Calculated properties

When KAgAlF5 (Pmmm) (shear strain of +3.38% between the [001] and [100] directions) is calculated with GW (G0W0 from PBE), the calculated band gap is 6.86 eV.
When Sr2NbWO6 (P4/m) (at 4 GPa) is calculated with LDA, the calculated band gap is 0.00 eV.
We ran PBEsol on PdPtTe2 (P-3m1) (-1.2% axial strain in the [1-100] direction) and found that its calculated band gap is 0.00 eV.
We ran HSE06 on PbSiS3 (R3c) (uniaxially strained by +2% along [0001], zero transverse strain) and found that its calculated band gap is 2.21 eV.
We ran PBE on PbTiO4 (Cmmm) and found that its calculated band gap is 0.80 eV.
As measured, SnS0.25Se0.75 (alloy, Pnma) has a band gap of 0.94 eV (300 K). When ordered SnS0.25Se0.75 (Cc) is calculated with HSE06 (remark: doubtful: the step to a band edge, which was taken from another method's bands, may not hold here), the calculated band gap is 0.00 eV.
We ran HSE06 on Li2GeMoO6 (R-3) and found that its calculated band gap is 3.65 eV.
We ran LDA on HfNb5N6 (C2/m) (-3.6% uniaxial strain along [100], other dimensions held) and found that its calculated band gap is 0.00 eV.
When FePtAuNi (Pmmm) is calculated with r2SCAN (remark: not the ground state), the calculated band gap is 0.00 eV.
When ordered PbZr0.5Ti0.5O3 (Amm2) (under an applied pressure of 10 GPa) is calculated with revTPSS, the calculated band gap is 2.19 eV.
We ran LDA on ordered TiSi0.5Ge0.5 (Pmmm) (-0.8% axial strain in the [100] direction) and found that its calculated band gap is 0.00 eV.
When PbHgSe2 (Cm) is calculated with rev-vdW-DF2, the calculated band gap is 0.50 eV.